HfNb2C3 (space group P-3m1) | r2SCAN meta-GGA | energy of formation: -0.80 eV per atom
FeCo2B (space group Pnma), (201) slab | r2SCAN meta-GGA | surface energy: 2.63 J/m²
SrRuO4 (space group I41/a) | r2SCAN meta-GGA | density: 4.80 g/cm³ | energy above competing phases: -2 meV/atom | cohesive energy: 5.05 eV/atom
K2AuBi (space group Cmcm) | r2SCAN meta-GGA | energy of formation: -0.53 eV per atom
CsCuCoF6 (space group C2/c) | r2SCAN meta-GGA | bulk modulus: 55 GPa
PuGa5 (space group Immm) | r2SCAN meta-GGA | largest atomic moment: 5.07 μB | magnetisation: 0.58 T | size of the spin polarisation at Fermi level: 46 % | lead of parallel spins over the best other order: 37.5 meV per magnetic atom
B2 ScPt (space group Pm-3m) | the RPA on the volume (on r²SCAN's orbitals) | volume by the RPA: 17.66 Å³ per atom [measured: volume 17.45 Å³/atom (diffraction)]
Sr4Zn3Ga (space group Pm) | r2SCAN meta-GGA | bulk modulus: 28 GPa
Ca5Si3 (space group I4/mcm), (112) surface | r2SCAN meta-GGA | surface energy: 0.78 J/m²
Mn3Si2Se6 (space group P-31c) | r2SCAN meta-GGA | energy of formation: -0.72 eV per atom
Pd (space group Fm-3m) | r2SCAN meta-GGA | largest atomic moment: 0.44 μB | magnetisation: 0.32 T | size of the spin polarisation at Fermi level: 79 % | lead of parallel spins over the best other order: 12 meV per magnetic atom
Co8GeSi2 (space group Immm) | r2SCAN meta-GGA | volume: 11.4 Å³ per atom